First-principles data

Q: What does r²SCAN give for RbTiO(PO4) in Pna21?
A: The stiffness matrix element C66 is 48.1 GPa.

Q: What does r²SCAN give for B2 TiFe?
A: The stiffness matrix element C66 is 93.4 GPa.

Q: What does r²SCAN give for vuorelainenite (MnV2O4)?
A: The stiffness matrix element C66 is 66.8 GPa.

Task: estimate the r²SCAN result for TbVO4 in I41/amd.
Answer: stiffness matrix element C66 17.2 GPa
As measured, it has a C66 of 13.1 GPa.